Computed values

LDA gives magnesium orthosilicate in Cmc2₁ (P = 20 GPa) a calculated smallest direct gap of 5.961 eV. In experiments on Mg2SiO4 (forsterite, Pnma) at ambient pressure, the band gap is 8.4 eV (single crystal). HSE06 gives InGa₂SbAs₂ in Cm a calculated smallest direct gap of 0.584 eV and a mh* (harmonic average over directions) of 0.085 mₑ. HSE06+D3(BJ) predicts that PtCl₃I in C2/m (ε_biax = -2.4% in the (001) plane) has a calculated smallest direct gap of 1.452 eV. LDA predicts that scandium tantalate in I4̄m2 has a calculated smallest direct gap of 2.916 eV. HSE06 predicts that Be2SSe in I-42d (at 5 GPa) has a calculated smallest direct gap of 3.602 eV. HSE06 predicts that ScCuSnS₃ in Ama2 has a calculated smallest direct gap of 2.035 eV. GW (G0W0 from HSE06) gives Zn₄As₂IBr in I4̄ (ε_biax = -1.6% in the (100) plane) a calculated smallest direct gap of 2.619 eV. DD-r2SCANH gives CuCNS in P63mc (+3.6% shear strain between [0001] and [1-100]) a calculated smallest direct gap of 4.306 eV. In the lab, CuCNS (rhombohedral beta-CuCNS, R3m) shows a smallest direct gap of 3.84 eV (film, UV-vis absorption). r2SCAN predicts that Ba₃MoS₆ in C2/m has a calculated smallest direct gap of 0.431 eV. HSE06 gives KIn₃Br₄ in Cmmm a calculated smallest direct gap of 2.014 eV. DSH predicts that ScGaSe₂O₆F₂ in Pm has a calculated smallest direct gap of 6.871 eV. r2SCAN-L predicts that Ag₂AlBSe₄ in I4̄ has a calculated smallest direct gap of 1.660 eV. HSE06 gives Cu₂CdSnS₂Se₂ in Fmm2 a calculated smallest direct gap of 0.884 eV. HSE06 gives InAl₃Sb₂P₂ in P3m1 (+1% uniaxial strain parallel to [11̄00]) a calculated smallest direct gap of 0.746 eV, a total energy per atom referenced to zero strain of 0.781 meV atom⁻¹ and a uniaxial tensile stress (negative in compression) of 0.963 GPa. HSE06 gives In₃Al₂AsSb₄ in R3m a calculated smallest direct gap of 0.267 eV. vdW-DF2 gives InGaB₂N₄ in I4̄2m (ε_biax = +1.6% in the (110) plane) a calculated smallest direct gap of 1.273 eV.